{"formula": "Ruddlesden-Popper Ba2ZrO4", "sg": "I4/mmm", "xc": "r²SCAN", "cell volume per atom [A^3/atom]": 16.9, "expt.": "volume = 17.16 Å³/atom (diffraction)"}
{"formula": "KBa31Ti7VN32", "sg": "P1", "xc": "r2SCANh", "cell volume per atom [A^3/atom]": 21.0}
{"formula": "InSb2Se6", "sg": "P-31m, No. 162", "xc": "r2SCAN+rVV10", "cell volume per atom [A^3/atom]": 26.2}
{"formula": "PdAlF7", "sg": "C2221", "xc": "r²SCAN", "cell volume per atom [A^3/atom]": 11.2}